Relaxed structures from a DFT study of interstitial Ni in GeO2 (P3121)

They can include metastable forms and reference structures, such as a clean host or a free molecule. Learned potentials proposed many of the starting structures, and made any amorphous part.

A periodic cell (Ge54NiO108, charge +1, atomic moments summing to 1 μB), relaxed in r2SCAN:
163
Lattice="7.4813 -4.3193 -11.3487 0 8.6387 -11.3487 7.4813 4.3193 11.3487" pbc="T T T"
O 8.032 2.619 -17.5
Ge 6.352 2.391 -17.02
O 5.728 3.962 -16.534
O 6.167 1.337 -15.615
O 3.674 5.65 -15.616
O 8.669 5.669 -15.631
Ge 7.209 0.008 -15.13
Ge 4.716 4.316 -15.13
Ge 9.704 4.332 -15.134
O 11.153 7.288 -14.662
O 8.669 2.996 -14.643
O 6.165 7.314 -14.637
O 8.22 0.365 -13.724
O 5.726 4.684 -13.725
O 10.719 4.677 -13.732
Ge 11.366 6.242 -13.252
Ge 8.858 1.934 -13.243
Ge 6.374 6.246 -13.247
O 5.548 1.691 -12.755
O 8.047 6.002 -12.765
O 3.054 6.019 -12.748
O 8.044 2.62 -11.834
O 5.556 6.947 -11.835
O 10.548 6.934 -11.847
Ge 8.753 -1.991 -11.362
Ge 6.367 2.387 -11.356
Ge 11.354 2.394 -11.351
Ge 8.878 6.684 -11.364
Ge 3.896 6.649 -11.341
O 8.225 -0.4 -10.858
O 5.735 3.952 -10.853
O 10.717 3.952 -10.854
O 8.243 8.256 -10.876
O 13.208 8.268 -10.866
O 3.286 8.24 -10.777
O 8.551 -3.074 -9.98
O 6.176 1.33 -9.952
O 8.667 5.645 -9.952
O 11.191 1.312 -9.948
O 3.685 5.624 -9.93
O 13.655 5.645 -9.946
Ge 7.207 -0.001 -9.454
Ge 7.249 8.585 -9.465
Ge 12.194 8.627 -9.464
Ge 4.73 4.289 -9.441
Ge 9.707 4.315 -9.449
Ge 2.158 8.622 -9.41
O 6.163 -1.333 -8.978
O 3.678 2.967 -8.959
O 8.666 2.98 -8.971
O 1.165 7.26 -8.959
O 6.162 7.296 -8.971
O 11.153 7.297 -8.973
O 8.243 0.356 -8.07
O 10.719 4.676 -8.051
O 8.216 9 -8.057
O 13.205 8.993 -8.062
O 5.734 4.667 -8.04
O 3.147 9.026 -7.987
Ge 6.342 -2.394 -7.576
Ge 3.869 1.912 -7.554
Ge 8.853 1.931 -7.563
Ge 6.361 6.238 -7.558
Ge 11.351 6.246 -7.566
Ge 1.364 6.216 -7.539
O 8.022 -2.615 -7.088
O 5.547 1.69 -7.074
O 10.531 1.699 -7.081
O 3.048 6.019 -7.074
O 8.037 6.017 -7.08
O 13.025 6.013 -7.077
O 5.537 -1.699 -6.168
O 10.476 -1.574 -6.216
O 8.027 2.625 -6.163
O 10.533 6.945 -6.165
O 5.539 6.953 -6.169
O 3.069 2.619 -6.144
O 13.027 2.64 -6.143
Ge 3.865 -1.945 -5.678
Ge 8.819 -1.907 -5.682
Ge 1.393 2.401 -5.657
Ge 6.352 2.398 -5.671
Ge 11.346 2.397 -5.676
Ge 3.864 6.732 -5.679
Ge 8.861 6.709 -5.676
O 3.23 -0.373 -5.206
O 8.189 -0.342 -5.193
O 0.751 3.966 -5.176
O 5.711 3.962 -5.174
O 10.716 3.964 -5.191
O 3.234 8.304 -5.196
O 8.226 8.278 -5.189
O 1.195 1.333 -4.263
O 6.148 1.348 -4.262
O 11.146 1.33 -4.281
O 3.675 5.691 -4.264
O 8.662 5.656 -4.272
O 6.182 9.97 -4.252
Ge 2.225 -0.014 -3.803
Ge 7.194 0.015 -3.779
Ge 12.18 -0.009 -3.8
Ge 9.71 4.329 -3.786
Ge 4.715 4.363 -3.775
Ge 7.226 8.634 -3.779
O 8.672 2.989 -3.306
O 13.639 2.994 -3.315
O 6.178 7.309 -3.29
O 11.158 7.305 -3.292
O 8.67 11.624 -3.287
O 3.599 3.094 -3.24
O 3.276 0.366 -2.423
O 8.219 0.366 -2.383
O 13.189 0.351 -2.396
O 5.728 4.699 -2.369
O 10.719 4.681 -2.38
O 8.237 8.996 -2.375
Ge 3.875 1.941 -1.952
Ge 8.891 1.923 -1.919
Ge 13.805 1.926 -1.926
Ge 11.354 6.248 -1.891
Ge 6.377 6.264 -1.882
Ge 8.856 10.565 -1.886
O 0.53 1.673 -1.457
O 5.566 1.782 -1.47
O 10.556 1.685 -1.412
O 3.046 5.994 -1.387
O 8.047 6.014 -1.395
O 5.557 10.328 -1.409
O 8.085 2.617 -0.499
O 13.029 2.615 -0.497
O 10.543 6.944 -0.484
O 5.548 6.951 -0.48
O 8.045 11.266 -0.482
O 3.024 2.396 -0.417
Ge 6.41 2.438 -0.047
Ge 11.355 2.384 0.003
Ge 8.87 6.707 0.007
Ge 6.365 11.021 0.001
O 5.862 4.011 0.523
O 10.721 3.951 0.489
O 8.232 8.274 0.491
Ni 4.168 1.412 0.946
O 6.177 1.27 1.32
O 11.156 1.324 1.4
O 8.673 5.65 1.408
Ge 9.711 4.314 1.891
Ge 4.823 4.378 1.905
Ge 7.214 8.632 1.888
O 3.888 2.896 2.309
O 8.659 2.981 2.373
O 6.177 7.297 2.388
O 5.761 4.694 3.349
O 10.715 4.667 3.301
O 8.219 8.974 3.303
Ge 3.855 1.931 3.844
Ge 8.859 1.928 3.777
Ge 6.387 6.281 3.817
O 5.519 1.66 4.315
O 10.527 1.68 4.268
O 8.058 6.026 4.288
O 8.035 2.618 5.178
Ge 6.373 2.381 5.694
O 5.722 3.947 6.154

A periodic cell (Ge54NiO108, charge +3, atomic moments summing to 1 μB), relaxed in r2SCAN:
163
Lattice="7.4813 -4.3193 -11.3487 0 8.6387 -11.3487 7.4813 4.3193 11.3487" pbc="T T T"
O 5.909 4.667 -19.554
O 8.083 2.601 -17.512
Ge 6.412 2.329 -17.031
O 5.734 3.882 -16.562
O 3.686 5.595 -15.666
O 8.741 5.592 -15.568
Ge 7.192 -0.107 -15.194
Ge 4.688 4.232 -15.183
Ge 9.678 4.161 -15.19
O 8.625 2.831 -14.729
O 6.14 7.245 -14.717
O 5.678 4.611 -13.762
O 8.123 0.243 -13.729
O 10.715 4.338 -13.74
Ge 8.753 1.819 -13.281
Ge 6.255 6.199 -13.302
O 5.501 1.666 -12.761
O 7.936 5.982 -12.757
O 2.974 5.997 -12.718
Ni 11.675 8.053 -12.663
O 12.743 6.036 -12.583
Ge 11.167 5.241 -12.369
O 7.99 2.648 -11.924
O 10.393 6.792 -11.851
O 5.492 6.934 -11.892
Ge 8.823 -1.97 -11.358
Ge 6.322 2.409 -11.388
Ge 8.618 6.774 -11.365
Ge 3.829 6.716 -11.347
Ge 13.84 6.662 -11.28
O 10.776 4.022 -11.009
O 12.833 8.174 -11.02
O 8.207 -0.379 -10.922
O 5.708 3.98 -10.902
O 3.213 8.291 -10.865
O 8.2 8.374 -10.852
O 6.19 1.359 -9.971
O 8.64 5.667 -9.99
O 8.639 -2.995 -9.931
O 11.203 1.396 -9.92
O 3.667 5.666 -9.939
O 13.645 5.658 -9.876
Ge 7.229 0.022 -9.504
Ge 4.72 4.333 -9.476
Ge 9.695 4.39 -9.458
Ge 2.234 8.656 -9.44
Ge 7.178 8.73 -9.418
Ge 12.137 8.711 -9.387
O 8.766 2.973 -9.089
O 6.221 -1.327 -8.992
O 3.696 2.991 -8.986
O 1.209 7.297 -8.976
O 6.22 7.318 -9.001
O 11.145 7.351 -8.918
O 10.84 4.698 -8.184
O 8.275 0.378 -8.124
O 5.781 4.682 -8.108
O 8.249 9.037 -8.061
O 3.245 9.026 -8.041
Ge 6.462 -2.387 -7.603
Ge 3.915 1.92 -7.599
Ge 8.895 1.939 -7.632
Ge 1.434 6.245 -7.57
Ge 6.408 6.243 -7.602
Ge 11.397 6.256 -7.542
O 10.582 1.749 -7.173
O 8.121 -2.644 -7.072
O 5.588 1.661 -7.118
O 3.107 5.989 -7.1
O 8.09 5.987 -7.123
O 13.076 6.002 -7.116
O 5.603 -1.77 -6.195
O 3.104 2.589 -6.177
O 8.072 2.644 -6.243
O 13.084 2.644 -6.204
O 5.602 6.927 -6.189
O 10.609 -1.74 -6.06
O 10.554 6.871 -6.135
Ge 11.392 2.454 -5.776
Ge 3.924 -1.979 -5.705
Ge 1.433 2.335 -5.701
Ge 6.408 2.36 -5.719
Ge 8.869 6.631 -5.669
Ge 3.939 6.65 -5.69
Ge 8.908 -1.989 -5.633
O 3.283 -0.414 -5.22
O 0.765 3.891 -5.213
O 5.766 3.914 -5.202
O 10.75 3.993 -5.232
O 3.283 8.213 -5.189
O 8.28 8.219 -5.187
O 8.29 -0.418 -5.15
O 11.168 1.375 -4.388
O 1.211 1.274 -4.307
O 6.236 1.311 -4.305
O 8.643 5.549 -4.285
O 3.722 5.605 -4.284
O 13.643 5.555 -4.317
O 6.189 9.927 -4.287
Ge 12.103 -0.018 -3.946
Ge 2.253 -0.062 -3.83
Ge 7.205 -0.062 -3.803
Ge 4.73 4.242 -3.811
Ge 9.735 4.255 -3.802
Ge 7.23 8.585 -3.823
O 13.635 2.85 -3.366
O 6.194 7.234 -3.383
O 8.819 2.822 -3.329
O 3.674 2.924 -3.324
O 11.114 7.235 -3.336
O 8.653 11.588 -3.344
O 11.045 -1.057 -2.95
O 3.227 0.295 -2.398
O 5.707 4.628 -2.377
O 10.71 4.619 -2.376
O 8.163 0.261 -2.341
O 12.977 0.36 -2.334
O 8.125 8.992 -2.349
Ge 6.361 6.204 -1.969
Ge 8.833 1.815 -1.886
Ge 3.846 1.869 -1.917
Ge 13.787 1.945 -1.874
Ge 11.311 6.213 -1.907
Ge 8.818 10.554 -1.931
O 5.519 1.662 -1.405
O 2.934 5.859 -1.386
O 7.997 5.99 -1.385
O 0.446 1.58 -1.345
O 10.483 1.396 -1.23
O 5.439 7.035 -0.669
O 8.015 2.63 -0.551
O 7.906 11.348 -0.602
O 2.999 2.569 -0.533
O 12.922 2.647 -0.516
O 10.493 6.952 -0.525
Ge 3.861 6.554 -0.089
Ge 6.334 2.418 -0.039
Ge 11.268 2.43 0.035
Ge 8.826 6.743 -0.02
O 5.668 3.983 0.449
O 10.575 3.98 0.412
O 8.166 8.319 0.442
O 6.153 1.415 1.41
O 8.634 5.725 1.414
O 11.14 1.419 1.477
Ge 4.731 4.32 1.913
Ge 9.658 4.379 1.891
Ge 7.256 8.629 1.922
O 6.198 7.299 2.348
O 3.655 3.034 2.439
O 8.655 3.021 2.383
O 10.757 4.68 3.232
O 5.762 4.682 3.29
O 8.274 8.993 3.299
Ge 3.896 1.941 3.812
Ge 8.909 1.958 3.773
Ge 6.424 6.245 3.754
O 5.585 1.689 4.247
O 10.588 1.672 4.222
O 8.092 5.981 4.232
O 8.094 2.611 5.199
Ge 6.426 2.326 5.661
O 5.78 3.899 6.177

A periodic cell (Ge54NiO108, charge +2, atomic moments summing to 2 μB), relaxed in r2SCAN:
163
Lattice="7.4813 -4.3193 -11.3487 0 8.6387 -11.3487 7.4813 4.3193 11.3487" pbc="T T T"
O 7.969 2.686 -17.632
Ge 6.31 2.388 -17.07
O 5.699 3.956 -16.567
O 6.179 1.334 -15.666
O 8.643 5.637 -15.645
O 3.684 5.677 -15.553
Ge 7.212 -0.004 -15.17
Ge 9.679 4.297 -15.172
Ge 4.708 4.299 -15.148
O 8.654 2.951 -14.69
O 6.202 7.293 -14.693
O 11.132 7.311 -14.681
O 8.236 0.343 -13.772
O 10.693 4.647 -13.77
O 5.71 4.669 -13.736
Ge 8.866 1.911 -13.275
Ge 6.453 6.208 -13.336
Ge 11.291 6.229 -13.305
O 5.548 1.692 -12.772
O 8.099 5.976 -12.787
O 2.794 5.979 -12.275
O 8.049 2.619 -11.875
O 5.647 6.941 -11.923
O 10.548 6.905 -11.851
Ge 8.854 -1.882 -11.384
Ge 6.384 2.371 -11.373
Ge 8.872 6.686 -11.356
Ge 13.63 6.636 -11.335
Ge 4.055 6.815 -11.291
O 8.202 -0.335 -10.877
O 5.74 3.946 -10.882
O 10.716 3.925 -10.874
O 8.241 8.253 -10.868
O 13.173 8.238 -10.823
O 3.476 8.392 -10.809
Ni 1.742 5.613 -10.402
O 8.714 -2.972 -9.985
O 6.168 1.346 -9.952
O 13.435 5.5 -9.989
O 8.656 5.621 -9.967
O 11.17 1.304 -9.939
O 3.753 5.644 -9.933
Ge 7.206 0.009 -9.454
Ge 9.697 4.288 -9.479
Ge 7.249 8.63 -9.455
Ge 2.389 8.791 -9.467
Ge 4.801 4.259 -9.432
Ge 12.163 8.666 -9.422
O 1.495 7.273 -9.129
O 6.171 -1.328 -8.968
O 3.678 2.998 -8.958
O 8.66 2.958 -8.983
O 6.187 7.292 -8.99
O 11.129 7.319 -8.966
O 8.231 0.352 -8.059
O 10.71 4.66 -8.079
O 13.232 9.003 -8.061
O 5.773 4.674 -8.036
O 3.256 9.04 -7.972
O 8.245 8.984 -8.041
Ge 6.361 -2.377 -7.558
Ge 3.883 1.921 -7.556
Ge 8.867 1.919 -7.569
Ge 11.322 6.23 -7.589
Ge 1.41 6.325 -7.589
Ge 6.394 6.256 -7.568
O 8.042 -2.615 -7.088
O 5.562 1.703 -7.089
O 10.543 1.688 -7.078
O 3.031 5.968 -7.051
O 8.064 6.014 -7.085
O 13.017 5.995 -7.136
O 3.067 2.634 -6.16
O 8.055 2.624 -6.166
O 5.546 6.942 -6.18
O 10.552 6.918 -6.157
O 5.539 -1.7 -6.147
O 10.542 -1.665 -6.124
O 13.023 2.591 -6.114
Ge 8.856 -1.919 -5.681
Ge 1.401 2.387 -5.66
Ge 6.381 2.391 -5.678
Ge 11.331 2.381 -5.658
Ge 3.886 6.688 -5.665
Ge 8.876 6.689 -5.669
Ge 3.871 -1.931 -5.64
O 0.713 3.961 -5.259
O 8.232 -0.347 -5.203
O 5.739 3.956 -5.193
O 10.716 3.957 -5.181
O 3.213 8.249 -5.222
O 8.234 8.259 -5.193
O 3.227 -0.369 -5.139
O 6.173 1.336 -4.276
O 11.144 1.331 -4.253
O 3.687 5.634 -4.269
O 8.664 5.644 -4.264
O 1.204 1.364 -4.236
O 6.208 9.977 -4.235
Ge 7.23 0.016 -3.798
Ge 12.194 0.006 -3.775
Ge 4.727 4.296 -3.789
Ge 9.699 4.305 -3.778
Ge 7.225 8.614 -3.794
Ge 2.253 0.048 -3.733
O 3.691 2.958 -3.301
O 8.661 2.973 -3.29
O 13.659 2.987 -3.312
O 6.176 7.305 -3.276
O 11.145 7.295 -3.302
O 8.639 11.727 -3.164
O 8.225 0.35 -2.378
O 13.204 0.362 -2.369
O 5.717 4.661 -2.373
O 10.704 4.672 -2.367
O 8.283 8.996 -2.414
O 3.261 0.362 -2.32
Ge 3.903 1.948 -1.868
Ge 8.864 1.917 -1.888
Ge 13.838 1.938 -1.9
Ge 6.344 6.227 -1.889
Ge 11.355 6.236 -1.903
Ge 8.775 10.578 -1.869
O 5.499 10.325 -1.479
O 0.548 1.683 -1.399
O 5.568 1.693 -1.379
O 10.539 1.684 -1.398
O 3.054 5.987 -1.418
O 8.025 5.97 -1.419
O 8.068 2.616 -0.473
O 13.026 2.626 -0.49
O 3.057 2.659 -0.49
O 5.548 6.923 -0.467
O 10.524 6.954 -0.503
O 7.911 10.969 -0.326
Ge 6.398 2.383 0.021
Ge 11.35 2.4 -0.004
Ge 8.873 6.607 -0.026
Ge 3.858 6.671 -0.004
O 5.762 3.95 0.51
O 10.711 3.967 0.494
O 8.192 8.206 0.473
O 6.201 1.319 1.417
O 11.15 1.366 1.42
O 8.678 5.641 1.427
Ge 7.031 8.526 1.834
Ge 4.73 4.294 1.898
Ge 9.716 4.292 1.916
O 3.701 2.951 2.392
O 8.666 2.976 2.416
O 6.13 7.208 2.466
O 8.389 9.204 2.813
O 5.729 4.605 3.331
O 10.724 4.676 3.315
Ge 8.868 1.913 3.815
Ge 3.917 1.974 3.848
Ge 6.356 6.144 3.881
O 5.584 1.696 4.314
O 10.541 1.677 4.311
O 8.059 6.012 4.283
O 8.074 2.615 5.232
Ge 6.396 2.4 5.714
O 5.755 3.968 6.188

A periodic cell (Ge24NiO48, charge +2, atomic moments summing to 1.9 μB), relaxed in r2SCAN with forces of up to 0.13 eV/Å left:
73
Lattice="-4.9875 -8.6387 0 -9.9751 0 0 0 0 -11.3487" pbc="T T T"
Ge -8.619 -6.358 -11.317
O -1.539 -0.366 -11.026
O -4.229 -4.724 -10.872
O -9.267 -4.802 -10.828
O -6.583 -0.4 -10.848
O -13.726 -7.347 -9.958
O -11.195 -2.886 -9.982
O -8.725 -7.497 -9.916
O -6.217 -2.977 -9.94
Ge -2.492 -0.092 -9.61
Ge -5.272 -4.39 -9.5
Ge -10.256 -4.282 -9.475
Ge -7.697 -0.047 -9.535
O -6.312 -5.717 -8.999
O -11.447 -5.481 -8.951
O -8.713 -1.345 -8.958
O -3.651 -1.341 -8.942
O -11.595 -8.161 -8.158
O -6.683 -8.348 -8.085
O -4.252 -4.061 -8.069
O -9.25 -3.982 -8.059
Ni -4.701 -0.023 -7.948
Ge -6.091 -6.754 -7.589
Ge -3.543 -2.558 -7.584
Ge -8.603 -2.425 -7.562
Ge -11.32 -6.477 -7.529
O -9.628 -6.915 -7.057
O -4.426 -6.941 -7.061
O -1.936 -2.77 -6.983
O -6.942 -2.685 -7.047
O -4.584 -1.485 -6.527
O -6.993 -6.103 -6.222
O -9.43 -1.681 -6.196
O -12.041 -5.914 -6.064
Ge -8.644 -6.266 -5.667
Ge -6.156 -1.895 -5.684
Ge -3.747 -6.218 -5.597
Ge -11.067 -1.955 -5.632
O -1.817 -0.398 -5.26
O -6.78 -0.306 -5.266
O -9.286 -4.702 -5.23
O -4.392 -4.638 -5.197
O -8.85 -7.374 -4.321
O -13.848 -7.308 -4.225
O -11.243 -2.984 -4.22
O -6.222 -2.856 -4.223
Ge -12.745 -8.621 -3.808
Ge -10.213 -4.334 -3.755
Ge -2.756 -0.012 -3.807
Ge -5.282 -4.262 -3.71
O -8.718 -1.388 -3.36
O -11.245 -5.67 -3.275
O -3.751 -1.382 -3.329
O -6.344 -5.58 -3.236
O -11.727 -8.301 -2.408
O -6.713 -8.266 -2.439
O -9.108 -4.01 -2.419
O -4.167 -3.984 -2.378
Ge -8.44 -2.444 -1.974
Ge -11.075 -6.75 -1.89
Ge -6.118 -6.705 -1.882
Ge -3.508 -2.418 -1.916
O -6.768 -2.676 -1.461
O -1.816 -2.671 -1.484
O -9.416 -7.05 -1.375
O -4.443 -6.969 -1.411
O -11.886 -6.069 -0.476
O -9.228 -1.784 -0.528
O -4.292 -1.75 -0.471
O -6.941 -6.11 -0.429
Ge -10.919 -1.977 -0.13
Ge -13.57 -6.285 -0.028
Ge -5.987 -1.977 -0.041

A periodic cell (Ge54NiO108, charge +2, atomic moments summing to 1.9 μB), relaxed in r2SCAN:
163
Lattice="7.4813 -4.3193 -11.3487 0 8.6387 -11.3487 7.4813 4.3193 11.3487" pbc="T T T"
O 8.025 2.62 -17.513
Ge 6.35 2.393 -17.021
O 5.735 3.969 -16.539
O 6.166 1.331 -15.621
O 3.685 5.662 -15.611
O 8.784 5.751 -15.604
Ge 7.224 0.015 -15.136
Ge 4.725 4.327 -15.131
Ge 9.737 4.34 -15.124
O 6.202 7.313 -14.67
O 11.213 7.291 -14.683
O 8.665 3.038 -14.63
O 8.224 0.388 -13.73
O 5.752 4.689 -13.739
O 10.749 4.684 -13.723
Ge 6.374 6.261 -13.258
Ge 11.386 6.259 -13.255
Ge 8.851 1.956 -13.241
O 3.075 6.003 -12.765
O 8.056 6.037 -12.785
O 5.558 1.69 -12.739
O 10.552 6.979 -11.871
O 8.048 2.63 -11.82
O 5.563 6.954 -11.85
Ge 6.367 2.413 -11.351
Ge 3.892 6.693 -11.364
Ge 8.868 6.771 -11.405
Ge 11.322 2.33 -11.302
O 3.243 8.26 -10.875
O 8.206 8.322 -10.896
O 13.233 8.256 -10.866
O 8.357 -0.37 -10.807
O 10.691 3.885 -10.805
O 5.733 3.969 -10.849
O 13.651 5.625 -9.952
O 8.68 5.747 -9.978
O 8.739 -2.964 -9.914
O 11.216 1.174 -9.911
O 6.224 1.348 -9.933
O 3.683 5.663 -9.945
Ge 7.238 -0.005 -9.502
Ge 9.684 4.416 -9.465
Ge 2.209 8.575 -9.49
Ge 7.235 8.632 -9.451
Ge 12.207 8.614 -9.478
Ge 4.713 4.327 -9.45
O 3.685 2.976 -8.981
O 8.534 3.162 -8.961
O 1.151 7.281 -8.969
O 6.166 7.329 -8.954
O 11.154 7.297 -8.976
O 6.229 -1.308 -8.939
O 8.347 0.514 -8.13
O 3.248 8.922 -8.078
O 13.214 8.984 -8.071
O 5.716 4.694 -8.044
O 10.686 4.697 -8.044
O 8.241 8.996 -8.049
Ni 10.253 0.008 -7.933
Ge 6.336 -2.414 -7.56
Ge 3.868 1.92 -7.581
Ge 1.348 6.223 -7.56
Ge 6.338 6.263 -7.551
Ge 11.339 6.265 -7.553
Ge 8.632 2.204 -7.518
O 8.016 -2.649 -7.071
O 5.552 1.729 -7.064
O 3.027 6.008 -7.072
O 13.007 6.007 -7.067
O 10.322 1.748 -7.036
O 8.005 5.998 -7.05
O 5.563 10.229 -6.984
O 10.387 -1.478 -6.516
O 5.545 -1.686 -6.168
O 3.07 2.608 -6.161
O 12.97 2.579 -6.215
O 5.508 6.966 -6.158
O 10.507 6.958 -6.161
O 7.907 2.752 -6.052
Ge 3.872 -1.925 -5.666
Ge 8.807 -1.899 -5.694
Ge 11.328 2.398 -5.655
Ge 3.833 6.729 -5.678
Ge 8.835 6.722 -5.669
Ge 1.402 2.388 -5.649
Ge 6.218 2.447 -5.595
O 8.186 -0.316 -5.254
O 3.245 -0.354 -5.186
O 0.752 3.956 -5.19
O 5.605 4.021 -5.151
O 10.68 3.959 -5.223
O 3.207 8.324 -5.229
O 8.185 8.28 -5.175
O 1.197 1.33 -4.254
O 11.139 1.274 -4.321
O 8.663 5.673 -4.254
O 6.133 1.349 -4.224
O 3.607 5.737 -4.227
O 6.205 9.991 -4.215
Ge 2.245 -0.001 -3.772
Ge 7.216 0.026 -3.797
Ge 12.247 0.001 -3.789
Ge 9.71 4.347 -3.782
Ge 4.628 4.393 -3.725
Ge 7.218 8.627 -3.739
O 3.646 3.011 -3.253
O 8.72 2.969 -3.321
O 13.682 2.981 -3.307
O 11.176 7.307 -3.299
O 8.681 11.627 -3.287
O 6.148 7.325 -3.232
O 8.305 0.342 -2.443
O 3.273 0.358 -2.38
O 13.281 0.365 -2.412
O 5.686 4.7 -2.353
O 10.753 4.68 -2.402
O 8.252 8.988 -2.358
Ge 3.919 1.917 -1.892
Ge 8.977 1.894 -1.948
Ge 13.908 1.933 -1.904
Ge 11.369 6.252 -1.897
Ge 8.879 10.563 -1.889
Ge 6.353 6.248 -1.847
O 10.653 1.677 -1.458
O 5.606 1.643 -1.447
O 0.625 1.703 -1.414
O 3.027 5.975 -1.36
O 8.028 5.992 -1.387
O 5.567 10.321 -1.402
O 8.163 2.549 -0.523
O 13.111 2.604 -0.475
O 10.544 6.935 -0.495
O 8.063 11.255 -0.48
O 3.141 2.584 -0.445
O 5.524 6.868 -0.406
Ge 6.494 2.289 -0.075
Ge 1.449 2.366 -0.007
Ge 11.421 2.377 -0.022
Ge 8.876 6.689 0
Ge 6.388 11.007 0.001
O 5.918 3.916 0.361
O 10.779 3.941 0.466
O 8.228 8.25 0.486
O 11.197 1.331 1.384
O 6.219 1.363 1.407
O 8.701 5.618 1.395
Ge 4.984 4.268 1.766
Ge 9.758 4.292 1.865
Ge 7.216 8.618 1.88
O 3.831 3.009 2.424
O 8.7 2.973 2.36
O 6.184 7.268 2.368
O 5.766 4.66 3.291
O 10.76 4.66 3.276
O 8.206 8.973 3.299
Ge 3.952 1.78 3.771
Ge 8.891 1.925 3.768
Ge 6.412 6.243 3.779
O 10.557 1.689 4.271
O 8.061 6.002 4.299
O 8.059 2.639 5.16
Ge 6.423 2.373 5.721
O 5.698 3.931 6.105

A periodic cell (Ge24NiO48, charge +2, atomic moments summing to 1.9 μB), relaxed in r2SCAN:
73
Lattice="-4.9875 -8.6387 0 -9.9751 0 0 0 0 -11.3487" pbc="T T T"
Ge -13.558 -6.257 -11.343
Ge -6.053 -1.942 -11.33
O -9.152 -4.762 -10.807
O -4.186 -4.7 -10.804
O -1.573 -0.53 -10.84
O -6.539 -0.37 -10.534
O -13.846 -7.365 -9.967
O -8.569 -7.424 -10.023
O -11.306 -3.188 -9.959
O -6.339 -3.035 -9.982
Ge -5.275 -4.338 -9.465
Ge -10.226 -4.476 -9.442
Ge -7.931 -0.074 -9.385
Ge -2.478 -0.091 -9.439
Ni -10.188 -8.152 -9.275
O -11.078 -5.991 -8.995
O -6.302 -5.673 -8.96
O -8.914 -1.427 -8.929
O -3.884 -1.069 -8.853
O -4.299 -3.858 -8.071
O -11.76 -8.284 -8.032
O -6.56 -8.307 -8.014
O -9.329 -4.06 -7.983
Ge -6.085 -6.677 -7.526
Ge -8.71 -2.486 -7.497
Ge -3.756 -2.299 -7.497
Ge -11.246 -6.68 -7.331
O -2.06 -2.49 -7.097
O -4.406 -6.822 -7.02
O -7.014 -2.591 -7.049
O -9.563 -7.047 -6.95
O -6.992 -6.031 -6.169
O -12.032 -5.8 -6.073
O -9.51 -1.725 -6.134
O -4.594 -1.585 -6.134
Ge -1.219 -1.896 -5.651
Ge -8.641 -6.274 -5.616
Ge -3.737 -6.09 -5.555
Ge -6.265 -1.843 -5.628
O -9.292 -4.691 -5.213
O -4.377 -4.513 -5.155
O -1.825 -0.321 -5.165
O -6.892 -0.247 -5.201
O -11.353 -2.99 -4.276
O -8.816 -7.269 -4.177
O -13.85 -7.167 -4.173
O -6.436 -2.864 -4.196
Ge -10.249 -4.271 -3.784
Ge -7.763 -8.604 -3.717
Ge -12.804 -8.519 -3.728
Ge -5.356 -4.171 -3.714
O -6.322 -5.58 -3.283
O -11.278 -5.587 -3.224
O -3.803 -1.299 -3.212
O -8.859 -1.211 -3.239
O -11.732 -8.224 -2.355
O -6.697 -8.243 -2.357
O -9.163 -3.914 -2.43
O -4.325 -3.892 -2.31
Ge -11.058 -6.675 -1.862
Ge -6.017 -6.68 -1.94
Ge -8.548 -2.345 -1.93
Ge -3.579 -2.371 -1.835
O -9.391 -6.992 -1.365
O -4.35 -6.926 -1.431
O -1.897 -2.693 -1.417
O -6.852 -2.458 -1.448
O -6.802 -6.026 -0.481
O -11.849 -6.081 -0.385
O -9.315 -1.838 -0.414
O -4.359 -1.695 -0.378
Ge -8.474 -6.257 -0.063
Ge -10.996 -2.13 0
